Calculated properties

Q: What does HSE12s give for GaBP₂ (space group P3m1, trigonal) (biaxial ε_∥ = +3%, (0001) plane)?
A: The calculated E_g (direct) is 0.954 eV.

Task: estimate the DD-RSH-CAM result for BSiAsN4 (space group R3).
Answer: calculated E_g (direct) 7.092 eV

Q: What does r2SCAN0 give for 1T-HfSe₂ (space group P3̄m1, trigonal) (at 1 GPa)?
A: The calculated E_g (direct) is 3.031 eV.
Measurements on HfSe2 (1T, P-3m1) at ambient pressure find a smallest direct gap of 2.02 eV (reflectivity).

Task: estimate the DD-r2SCANH+SOC result for BaMgAsBr (space group P4/nmm) (-1% biaxial strain in the (110) plane).
Answer: calculated E_g (direct) 2.409 eV

Task: estimate the HISS result for TiO₂ (space group Pna2₁, orthorhombic).
Answer: calculated E_g (direct) 5.769 eV
In experiments on TiO2 (anatase, I41/amd), the smallest direct gap is 3.5 eV.

Q: What does DD-r2SCANH give for LuWN₃ (space group R3c, rhombohedral)?
A: The calculated E_g (direct) is 2.559 eV.

Q: What does r2SCAN+rVV10 give for Cd₂Hg₃S₃Se₂ (space group Imm2, orthorhombic)?
A: The calculated E_g (direct) is 0.199 eV.

Task: estimate the GFN1-xTB (tight binding) result for SiGe (space group P-6m2) (-0.5% biaxial strain in the (0001) plane).
Answer: calculated E_g (direct) 1.204 eV

Q: What does DD-RSH-CAM+SOC give for MgZn₂P₂ (space group P3̄m1, trigonal)?
A: The calculated E_g (direct) is 2.236 eV.

Task: estimate the DSH+SOC result for XeF2 (space group I4/mmm) (at 2 GPa).
Answer: calculated E_g (direct) 6.420 eV

Q: What does r2SCAN+D4 give for Bi₂SO₆ (space group Ccce, orthorhombic)?
A: The calculated E_g (direct) is 2.975 eV.

Q: What does PBEsol0 give for SiP (space group R3̄m, rhombohedral)?
A: The calculated E_g (direct) is 3.385 eV.
As measured, SiP (Cmc21) has a band gap of 1.71 eV.

Task: estimate the HISS result for MgCd₃S₂Se₂ (space group R3m, rhombohedral) (at 6 GPa).
Answer: calculated E_g (direct) 2.370 eV

Task: estimate the HSE06 result for hexagonal BN ([0001], [11̄00] shear strain component = +4.5%).
Answer: calculated E_g (direct) 5.833 eV
In experiments on BN (hexagonal (layered), P63/mmc), the smallest direct gap is 6.42 eV (film, 300 K, photocurrent excitation spectroscopy).

Q: What does GW (G0W0@r2SCAN) give for AgSbF₆ (space group R3̄, rhombohedral)?
A: The calculated E_g (direct) is 5.057 eV.

Task: estimate the r2SCAN+D3(BJ) result for wurtzite CdS (space group P6₃mc, hexagonal).
Answer: calculated E_g (direct) 1.638 eV
Experimentally, it has a band gap of 2.5 eV (wurtzite).

Task: estimate the MS2 result for Sr2AlVO6 (space group Fm-3m).
Answer: calculated E_g (direct) 1.573 eV

Task: estimate the MGGAC result for CdAlSiN₃ (space group P2₁, monoclinic) (+3% (100) biaxial strain, out-of-plane dimension fixed).
Answer: calculated E_g (direct) 3.259 eV

Task: estimate the HSE06 result for SrLaPSe (space group R3m).
Answer: calculated E_g (direct) 1.894 eV

Q: What does DD-RSH-CAM give for KSr2Nb3O10 (space group P4/mmm)?
A: The calculated E_g (direct) is 4.729 eV.

Q: What does r2SCAN give for Hf₃SSe₅ (space group P3m1, trigonal) (at 2 GPa)?
A: The calculated E_g (direct) is 1.524 eV.

Task: estimate the HSE06 result for Ba₂ScAgO₄ (space group P4/mmm, tetragonal).
Answer: calculated E_g (direct) 3.361 eV

Task: estimate the LDA result for Y₂H₂O₂SeS (space group Pm, monoclinic).
Answer: calculated E_g (direct) 2.558 eV

Task: estimate the evGW0@r2SCAN result for Al₃NAs₂ (space group I4̄m2, tetragonal).
Answer: calculated E_g (direct) 1.227 eV